Computed values

With r2SCAN, we obtain for Li3N in Pm-3m (+2% uniaxial strain along [001], other dimensions held) a mean distance to the nearest neighbour of 1.943 Å, a shortest distance from N to its first shell of neighbours of 1.933 Å and a longest distance from N to its first shell of neighbours of 1.972 Å. With PET-OMat-S (machine-learned potential), we obtain for Cr5FeIr2N2 in I4/mmm a formation energy of -0.29 eV per atom. With HISS, we obtain for FrAu2CuSe2 in C2/m a theoretical smallest direct gap of 2.640 eV. Calculations on Sc5BN6 in P2/m with r2SCAN (remark: without LO-TO splitting) yield a highest zone-center phonon of 723 cm⁻¹. With r2SCAN, we obtain for cubic trihafnium tetranitride a density of 13.03 g/cm³, a mean distance to the nearest neighbour of 2.194 Å, a lattice constant a of 6.707 Å and a mean distance from the Hf site to its 8 nearest neighbours of 2.327 Å. Experiment gives Hf3N4 (I-43d) a density of 13.06 g/cm³ (cubic (c-Hf3N4)) and a = 6.702 Å (powder). Calculations on FeNbF6 in Fm-3m (+1% isotropic strain within the (001) plane) with r2SCAN yield a theoretical band gap of 0.00 eV. Calculations on Mo2RhNi in Pmmm with r2SCAN yield a volume of 13.7 Å³ per atom. Calculations on Ti2Ru3In in P4/mmm with PET-MAD-S 1.6 (machine-learned potential) yield a bulk modulus of 177 GPa. Calculations on C5P4 in R3c with rVV10 yield a bulk modulus of 9 GPa. With HSE06, we obtain for Cd4Hg3S6Se in R3m an electron effective mass of 0.09 electron masses. With r2SCAN, we obtain for Zr3Ru3Ir3Al2In in Imm2 a density of 11.46 g/cm³, a mean distance to the nearest neighbour of 2.710 Å, a lattice constant a of 4.484 Å, a lattice constant b of 13.45 Å, a lattice constant c of 6.353 Å and a mean distance from Al to its 8 nearest neighbours of 2.722 Å. With PBEsol, we obtain for TaNb3Co4Si4 in P-43m a hole mass (harmonic mean over directions) of 0.570 m_e, a shear modulus (Hill average) of 115.8 GPa, a Young's modulus (Hill average) of 293.8 GPa, a highest zone-centre vibration of the computed cell of 380.8 cm⁻¹, an energy of mixing from NbCoSi and TaCoSi in the F-43m structure of -0.240 meV/atom and a Poisson's ratio (Hill average) of 0.268. With LDA, we obtain for PbHg3ZnTe5 in R3m a theoretical band gap of 0.23 eV. With PBEsol, we obtain for NbTiGeSi3 in C2 (on the lattice of HfTiGeSi3) a density of states within about 0.2 eV of the Fermi level of 0.286 states/eV per atom, a Drude plasma energy (mean over directions) of 4.071 eV and a resistivity times mean free path, ρλ (mean over directions) of 21.11 10⁻¹⁶ Ω m². With r2SCAN, we obtain for Mg3Hg2Se3Te2 in Cm an electron effective mass of 0.14 electron masses. With PET-OMAD-S (machine-learned potential), we obtain for hcp barium metal in P63/mmc (relaxed from hcp) a volume of 58.3 Å³ per atom. When Ba (Im-3m) is measured, the volume is 63.44 Å³/atom (300 K, diffraction). Calculations on In4SeS3 in Cm with PBEsol+D3(BJ) yield a formation energy of -0.54 eV per atom. Calculations on LaMn2AlGaC in P4mm with HSE06 (remark: doubtful) yield a formation energy of -0.19 eV per atom. With HSE06, we obtain for BaCaCu4Si4N2 in Cmmm a formation energy of -0.41 eV per atom. Calculations on Ti4TaAg3Al2 in P4mm (cell parameters taken from Ti4TaRu3Al2) with r2SCAN yield a magnetic moment of 0.20 μB per atom. With rVV10, we obtain for ZrPt2S4Se2 in Cm a shear modulus (Hill average) of 17.27 GPa, a Young's modulus (Hill average) of 45.42 GPa and a Poisson's ratio (Hill average) of 0.315. Calculations on CB4Cl6O in R3m with DD-RSH-CAM yield a theoretical smallest direct gap of 7.544 eV. Calculations on RbLiZnF6 in P312 (+1.5% strain along [0001], no Poisson relaxation) with BEEF-vdW yield an energy relative to the unstrained cell of 0.031 meV/atom and a uniaxial stress, positive in tension of 0.452 GPa. With r2SCAN, we obtain for CaPdCu in Imma a density of states within about 0.2 eV of the Fermi level of 0.288 states/eV per atom, a Drude plasma energy (mean over directions) of 4.434 eV and a resistivity times mean free path, ρλ (mean over directions) of 18.04 10⁻¹⁶ Ω m². Calculations on HfZr3Pd2 in P4mm with PBEsol yield a formation energy of -0.50 eV per atom. With MGGAC, we obtain for Cd3Mg2SeTe4 in I-4m2 (at 2 GPa) a theoretical smallest direct gap of 2.560 eV. With PBEsol, we obtain for AcCuOTe in P4/nmm (remark: doubtful) a static dielectric constant of 18.1. With PBEsol, we obtain for TaZnAg in P4/nmm (cell parameters taken from TaAuAg) a resistivity times mean free path, ρλ (along c) of 21.92 10⁻¹⁶ Ω m². With optB88-vdW, we obtain for Ta8Ir in I4/mmm a density of states within about 0.2 eV of the Fermi level of 0.881 states/eV per atom. Calculations on YMn2Sn2 in I4/mmm (cell parameters taken from YMn2Ge2) with PBEsol yield a magnetic moment of 0.74 μB per atom. Calculations on RhNiIn2 in Fm-3m with PBEsol yield a lowest optical phonon at the zone centre (negative if imaginary) of 110.3 cm⁻¹. With SevenNet-0 (machine-learned potential), we obtain for CdAlSiN3 in P21 (+1.5% isotropic strain within the (100) plane) a volume of 11.8 Å³ per atom.